At the r²SCAN+rVV10 level, Ag2InAlSe4 (I-4, #82) shows a V/N of 25.9 Å3/atom.
According to PBE, CsSrGaF6 (F-43m, #216) has a V/N of 18.8 Å3/atom.
According to r²SCAN, K4Li2Pr4Bi5 (P-3m1, #164) has a V/N of 41.5 Å3/atom.
At the r²SCAN level, Be2ScF7 (C2/m) shows a V/N of 16.7 Å3/atom.
According to PBE, NaSbF6 (Fm-3m, #225) has a V/N of 19.3 Å3/atom. Experimentally, NaSbF6 (Fm-3m) has a volume of 17.13 Å³/atom (diffraction).
According to r²SCAN, BiPa4Te3 (Im-3m) has a V/N of 28.0 Å3/atom.
At the r²SCAN+U level, Cu2CrVO4 (P2/m) shows a V/N of 11.1 Å3/atom.
At the r²SCAN level, ZrTiFe4 (F-43m, #216) shows a V/N of 14.1 Å3/atom.
According to r²SCAN, FePd3 (P63/mmc, #194) has a V/N of 14.4 Å3/atom.
According to r²SCAN, Fe3Cr5S12 (P-3, #147) has a V/N of 17.5 Å3/atom.
According to HSEsol, TlAlI4 (P21/c, #14) has a V/N of 41.9 Å3/atom.
At the r²SCAN level, Ca2MgAg (Fm-3m, #225) shows a V/N of 27.8 Å3/atom.
According to HSE06, Li2SrMgF6 (R-3, #148) has a V/N of 12.8 Å3/atom.
At the r²SCAN+U+rVV10 level, AlMoI2Br4 (Pmc21, #26) shows a V/N of 33.6 Å3/atom.
According to r²SCAN, BaCd2P2 (P63/mmc, #194) has a V/N of 25.7 Å3/atom.
At the r²SCAN level, Ga2HfO4 (P2/m, #10) shows a V/N of 14.3 Å3/atom.
According to r²SCAN, LiCu2O2 (Cmmm, #65) has a V/N of 9.7 Å3/atom.
According to r²SCAN, double perovskite La2MnCrO6 has a V/N of 11.9 Å3/atom.
According to r²SCAN, Y2Fe17C3 (R-3m, #166) has a V/N of 12.5 Å3/atom.
According to r²SCAN+rVV10, TiVO4 (P21) has a V/N of 10.1 Å3/atom.
At the r²SCAN level, Li4MgN2 (R-3m, #166) shows a V/N of 9.3 Å3/atom.
According to r²SCAN+rVV10, Li2CuN (Cmcm, #63) has a V/N of 10.4 Å3/atom.
At the r²SCAN+rVV10 level, Bi2ReO6Cl (P-3m1, #164) shows a V/N of 21.0 Å3/atom.
According to r²SCAN, RbCaCl3 (Pm-3m) has a V/N of 30.9 Å3/atom.
At the r²SCAN level, Hf2GaSb3 (P-4m2) shows a V/N of 22.1 Å3/atom.
According to r²SCAN+rVV10, Ge7Te2I10 (P-3m1, #164) has a V/N of 33.8 Å3/atom.
According to r²SCAN+rVV10, VMoO4F2 (P21/m, #11) has a V/N of 11.9 Å3/atom.
At the r²SCAN level, B2O3 (C2, #5) shows a V/N of 27.3 Å3/atom. Measurements on B2O3 (P3121) find a volume of 9.05 Å³/atom (diffraction).
At the HSEsol level, SbSeBr (Pnma, #62) shows a V/N of 28.7 Å3/atom.
At the HSE06 level, LiBe(SO4)F (C2, #5) shows a V/N of 11.5 Å3/atom.
According to r²SCAN, BaSr3O4 (Pm-3m, #221) has a V/N of 18.3 Å3/atom.
According to HSE06+D3, Pt2SiS6 (P-31m, #162) has a V/N of 17.6 Å3/atom.